Calculated properties

formula & symmetry & system & functional & computed bandgap energy [eV] & observed \\
\hline
Pt3Al & Pm-3m, cubic & +1.6% (110) biaxial strain, out-of-plane dimension fixed & hybrid DFT (HSE06) & 0.00 & - \\
BiTe & Fm-3m, cubic & at the lattice parameters of InTe & SCAN & 0.00 & - \\
Pb2TeBr2 & C2/m & - & LDA (VWN) & 1.56 & - \\
Mg3Cd3SeTe5 & P3m1, trigonal & - & hybrid DFT (HSE06) & 2.05 & - \\
Rb4SeTe & R-3m, rhombohedral & - & hybrid DFT (HSE06) & 2.56 & - \\
LaThN2I & P21/m & at 3 GPa & r2SCAN+SOC & 2.31 & - \\
Ta4NbCN4 & P3m1, trigonal & - & PBEsol+SOC & 0.00 & - \\
Zr2TiS2Se4 & P3m1, trigonal & - & TASK & 0.48 & - \\
tetragonal PbTiO3 & P4mm & +4.5% biaxial strain in the (110) plane, other dimensions held & r2SCANh & 2.95 & - \\
Sr3Sc2Ag2O5Se2 & I4/mmm, tetragonal & - & DFT (PBEsol) & 1.30 & band gap 2.4 eV (polycrystal, 295 K, diffuse reflectance) \\
ZrMoC & P31m, trigonal & - & SCAN & 0.00 & - \\
CsLiCdS2 & P3m1, trigonal & - & TPSSh & 2.47 & - \\
TiNi2 & Fd-3m, cubic & - & DFT (r2SCAN) & 0.00 & - \\
Sc2S3 & C2/c & - & DFT (LDA) & 0.85 & Sc2S3 (Fddd): band gap 2.53 eV (powder, diffuse reflection spectroscopy) \\
Ga2PSb & I-42d, tetragonal & - & DD-RSH-CAM & 1.51 & - \\
HfSiC2 & Pmn21 & - & mBEEF & 0.00 & - \\
2H-CuAlO2 & P63/mmc & at 12 GPa & DFT (r2SCAN) & 2.46 & - \\
NaCl-type NaBr & - & - & DFT (PBEsol) & 4.08 & band gap 7.5 eV (NaCl structure, approximate value) \\
CaMg5Se6 & C2/m, monoclinic & +1% (100) biaxial strain, out-of-plane dimension fixed & DFT (LDA) & 1.92 & - \\
gray As & R-3m & -1% uniaxial strain along [11-20] & HISS & 0.00 & unstrained As (grey amorphous): band gap 1.2 eV (300 K) \\
Hf3TiC2N2 & P4mm & - & hybrid DFT (HSE06) & 0.00 & - \\
HfTiCu & P4/nmm, tetragonal & - & vdW-DF-cx & 0.00 & - \\
AlVO4 & Fd-3m, cubic & - & PBEsol+U & 2.91 & - \\
cubic Cs2AgBiBr6 & - & at 6 GPa & TM & 1.13 & Cs2AgBiBr6 (cubic double perovskite, Fm-3m) at ambient pressure: band gap 2.22 eV (powder, UV-Vis absorption) \\
Na3Li5S4 & Pm, monoclinic & - & r2SCAN+D3(BJ)-ATM & 3.54 & - \\
AgHg2InSe4 & I-42m & -3% biaxial strain in the (001) plane, other dimensions held & hybrid DFT (HSE06) & 0.49 & - \\
Bi3SbGe2O10 & P1 & - & DD-PBE0 & 3.99 & - \\
Al2PSb & P3m1 & -1.5% uniaxial strain along [11-20] & revPBE0 & 1.60 & - \\
ScCuOS & R-3m, rhombohedral & - & evGW0@r2SCAN & 2.56 & - \\
Y4RuCo & I422, tetragonal & - & hybrid DFT (HSE06) & 0.00 & - \\
HfPt3S8 & P-3m1, trigonal & - & hybrid DFT (HSE06) & 1.00 & - \\
Ra2SrS3 & Immm, orthorhombic & - & DFT (r2SCAN) & 2.75 & - \\